DFT results

GaAlNAs [Pmm2], under uniaxial strain of -0.75% in the [100] direction by DFT (LDA) → V/N 15.6 A^3/atom
Ba$_2$ZrTiO$_6$ [P4/mmm], under uniaxial strain of +2% in the [001] direction by DFT-PBEsol → V/N 13.7 A^3/atom
GaAlN$_2$ [P$\bar{4}$m2] by PET-MAD-S 1.6+D3(BJ) (machine-learned potential) → V/N 10.8 A^3/atom
HfSi$_5$N$_8$ [R$\bar{3}$m] by DFT-r2SCAN → V/N 9.1 A^3/atom
Cd$_2$MnO$_3$ [Immm] by PBE+U → V/N 12.9 A^3/atom
Al$_2$PBr [P$\bar{6}$m2] by rev-vdW-DF2 → V/N 25.9 A^3/atom
PbSn [P4/mmm] by MACE-MPA-0 (machine-learned potential) → V/N 31.9 A^3/atom
Au3Se2 [P-421m] by PET-MAD-S 1.6 (machine-learned potential) → V/N 22.7 A^3/atom
In$_2$GaAlP$_4$ [Pm] by PET-OMAD-S (machine-learned potential) → V/N 22.7 A^3/atom
monoclinic InSe, +2.25% (010) biaxial strain by PBE+D3(BJ) → V/N 26.7 A^3/atom
LiHgB2C2 [P-3m1] by DFT-PBE → V/N 10.9 A^3/atom
SrCaPI [Pmm2] by MACE-MPA-0 (machine-learned potential) → V/N 43.1 A^3/atom
IrRhPt$_6$ [P$\bar{6}$m2], -2.4% (0001) biaxial strain by SevenNet-0 (machine-learned potential) → V/N 15.0 A^3/atom
PbSi$_5$N$_8$ [R$\bar{3}$m] by DFT-PBE → V/N 9.6 A^3/atom
Li$_6$MgCl$_8$ [Fm$\bar{3}$m], -2.25% (110) biaxial strain by PET-OMAD-S (machine-learned potential) → V/N 17.0 A^3/atom
TlGaSeTe [P$\bar{6}$m2] by PET-OMat-S+D3(BJ) (machine-learned potential) → V/N 30.5 A^3/atom
Ag$_2$PdSn [Pm] by MACE-MPA-0 (machine-learned potential) → V/N 18.4 A^3/atom
ScTaO$_4$ [Cmc2$_1$], at 5 gigapascals by DFT-PBEsol → V/N 12.1 A^3/atom
EuH2 [Pnma], +1.5% biaxial strain in the (001) plane by SevenNet-l3i5+D3(BJ) (machine-learned potential) → V/N 13.1 A^3/atom [experimental value: unstrained EuH2 (Pnma): volume = 14.20 Å³/atom (diffraction)]
SnSi2CGe2 [Imm2], -1% biaxial strain in the (001) plane by DFT-PBEsol → V/N 18.8 A^3/atom
GaNbO$_4$ [Cmmm], +0.5% (001) biaxial strain by DFT-PBE → V/N 11.4 A^3/atom [experimental value: unstrained GaNbO4 (C2): volume = 12.59 Å³/atom (diffraction)]
SnGeSi$_6$ [R3m] by DFT-PBE → V/N 22.5 A^3/atom
Zn$_4$InGaO$_7$ [P6$_3$/mmc], +1.2% (0001) biaxial strain by DFT-PBE → V/N 12.4 A^3/atom
cubic perovskite PbSnO$_3$ by DFT-PBE → V/N 13.9 A^3/atom [experimental value: PbSnO3 (Fd-3m): volume = 15.39 Å³/atom (diffraction)]
Ga$_4$Al$_3$PAs$_6$ [R3m], at 1.5 gigapascals by SCAN → V/N 22.0 A^3/atom
HfWO$_4$ [Pc], under uniaxial strain of +3% in the [001] direction by PET-OMat-S (machine-learned potential) → V/N 11.8 A^3/atom
BaSrTi$_2$O$_6$ [I4mm], under uniaxial strain of +3% in the [100] direction by PET-OMAD-S (machine-learned potential) → V/N 12.4 A^3/atom
Hf$_2$ZrMoO$_8$ [Amm2] by SevenNet-0 (machine-learned potential) → V/N 11.2 A^3/atom
LiAsF$_6$ [R$\bar{3}$] by r²SCAN+rVV10+SOC → V/N 12.4 A^3/atom
InAlGe [P6$_3$/mmc] by DFT-PBEsol → V/N 21.8 A^3/atom
Ga2CGe [P63/mmc] by PET-OMat-S (machine-learned potential) → V/N 14.8 A^3/atom
WMo$_6$ [Fmmm] by PET-OMat-S (machine-learned potential) → V/N 15.8 A^3/atom